DFT results

A sheet of ZrHf3S8 was studied in GGA-PBEsol, where its EA equals 5.25 eV.
tetragonal MgMnSe₂ [#115] was studied in TPSS (remark: doubtful: it includes the strain energy of another functional's geometry), where its formation enthalpy equals -0.91 eV/atom.
Th2Fe17 [R-3m] was studied in LDA, where its magnetic moment per atom equals 1.15 μB/atom. Experimentally, Th2Fe17 (R-3m) has a saturation moment per atom of 1.57 μB (Th2Zn17 type, 0 K).
Within GFN1-xTB (tight binding), monoclinic ScB₇N₈ [#8] is found to have an average volume per atom of 9.1 Å³ per atom.
trigonal ordered Ge₀.₅Si₀.₅C [#156] (-1% (0001) biaxial strain) was studied in PET-OMat-S+D3(BJ) (machine-learned potential), where its strain energy equals 3.694 meV/atom and its mean in-plane stress σ∥ (positive = tensile) equals -5.454 GPa.
Within r²SCAN, orthorhombic Au₂Cu₂In₃Sn [#25] (-1% (010) biaxial strain) is found to have a mean in-plane stress σ∥ (positive = tensile) of -0.665 GPa.
Within GGA-PBE, tetragonal ordered SrHf₀.₅Ti₀.₅O₃ [#123] (+4.5% equibiaxial strain in (110), other strain components zero) is found to have an effective mass of electrons of 0.78 m_0.
cubic potassium zinc fluoride (-2.25% strain applied along the [001] axis) was studied in GGA-PBE, where its average volume per atom equals 13.9 Å³ per atom. Experimentally, unstrained KZnF3 (Pm-3m) has a volume of 13.29 Å³/atom (diffraction).
Within SevenNet-0 (machine-learned potential), tetragonal TiNbCo₆ [#123] is found to have an average volume per atom of 11.9 Å³ per atom.
trigonal TaNbC [#164] (+1.5% equibiaxial strain in (112̄0), other strain components zero) was studied in HSE, where its calculated bandgap energy equals 0.00 eV.
rhombohedral PdHfO₃ [#148] (+2% strain applied along the [0001] axis) was studied in GGA-PBE, where its calculated bandgap energy equals 0.00 eV.
monoclinic Hf₃NbN₄ [#15] was studied in r²SCAN (remark: doubtful: it includes the strain energy of another functional's geometry), where its energy relative to the C2/m ordering with 42% unlike pairs equals 7.410 meV/atom.